evGW0 run on LiSbO₃ (lithium antimonate) in Pnna finished: theoretical band gap = 5.42 eV
r2SCAN meta-GGA run on CuV2S4 in Fd-3m finished: theoretical band gap = 0.00 eV; vs measured: band gap 0 eV (spinel, a metal, no gap)
r2SCAN meta-GGA run on MnAlSi in I4mm finished: theoretical band gap = 0.87 eV
r2SCAN meta-GGA run on CaSnSiS₄ in Pnma finished: theoretical band gap = 2.76 eV
r2SCAN meta-GGA run on LiPt₂Cu in P3̄m1 finished: theoretical band gap = 0.00 eV
HSE06 hybrid DFT run on GeBrCl in Pnma finished: theoretical band gap = 2.37 eV
G0W0 with spin-orbit coupling run on NaNbO3 in R3c finished: theoretical band gap = 4.59 eV; vs measured: NaNbO3 (Pbcm): band gap 3.28 eV (approximate)
DD-r2SCANH with spin-orbit coupling run on Zn₂(NH₂)F₃ in P2₁/m finished: theoretical band gap = 6.20 eV
HSE06 hybrid DFT run on KNi₂Te₃ in R3̄m finished: theoretical band gap = 0.39 eV
r2SCAN+rVV10 run on ScInSi₂Se₆ in R3 finished: theoretical band gap = 1.73 eV
r2SCAN+rVV10 run on KSnN in P6₃mc finished: theoretical band gap = 1.60 eV
r2SCAN+rVV10 run on elpasolite K₂NaScF₆ finished: theoretical band gap = 7.93 eV
HSE06 hybrid DFT run on Na₂PdSb₂ in Cmcm finished: theoretical band gap = 0.61 eV
r2SCAN+rVV10 run on AcTeSe in P4bm finished: theoretical band gap = 0.00 eV
HSE06 hybrid DFT run on CuGaGe2P4 in Pmm2 finished: theoretical band gap = 0.00 eV
HSE06 hybrid DFT run on MgZn2N2 in P-3m1 finished: theoretical band gap = 1.46 eV
HSE06 hybrid DFT run on Mg4ReN5 in I4/m finished: theoretical band gap = 0.64 eV
HSE06 hybrid DFT run on Ba₂CrO₄F₂ in C2 finished: theoretical band gap = 4.35 eV
HSE06 hybrid DFT run on CaZrF6 in P-1 finished: theoretical band gap = 8.63 eV
r2SCAN+rVV10 run on Mg₅TaO₃N₃ in P31m finished: theoretical band gap = 3.22 eV
HSE06 hybrid DFT run on NaMg₄AlP₄ in C2/m finished: theoretical band gap = 1.52 eV
r2SCAN+rVV10 run on LiPdPt₂B in P6̄2m finished: theoretical band gap = 0.00 eV
DD-RSH-CAM with spin-orbit coupling run on P₃NSe₃ in R3 finished: theoretical band gap = 2.39 eV
HSE06 hybrid DFT run on B2S3 in P21/c finished: theoretical band gap = 2.87 eV; vs measured: B2S3 (phase not stated): band gap 3.7 eV
HSE06 hybrid DFT run on CsNbB2O6 in Cm finished: theoretical band gap = 4.82 eV
DD-r2SCANH with spin-orbit coupling run on Ba₄BeO₃Te₂ in P6₃/mmc finished: theoretical band gap = 3.82 eV
r2SCAN+U run on LiNiO₂ (lithium nickelate) in C2/m finished: theoretical band gap = 0.58 eV; vs measured: LiNiO2 (R-3m): band gap 0.4 eV (powder)
r2SCAN meta-GGA run on Sr₃AlHO₄ in I4/mcm finished: theoretical band gap = 5.20 eV
DD-RSH-CAM with spin-orbit coupling run on CaZnBeN₂ in P3m1 finished: theoretical band gap = 3.47 eV
HSE06 hybrid DFT run on Mo2CCl2 in P-3m1 finished: theoretical band gap = 0.55 eV
HSE06 hybrid DFT run on Ba₃PCl₃ in Pm3̄m finished: theoretical band gap = 1.69 eV
r2SCAN meta-GGA run on Hf₃Mo₃Ge₂As in P6̄ finished: theoretical band gap = 0.00 eV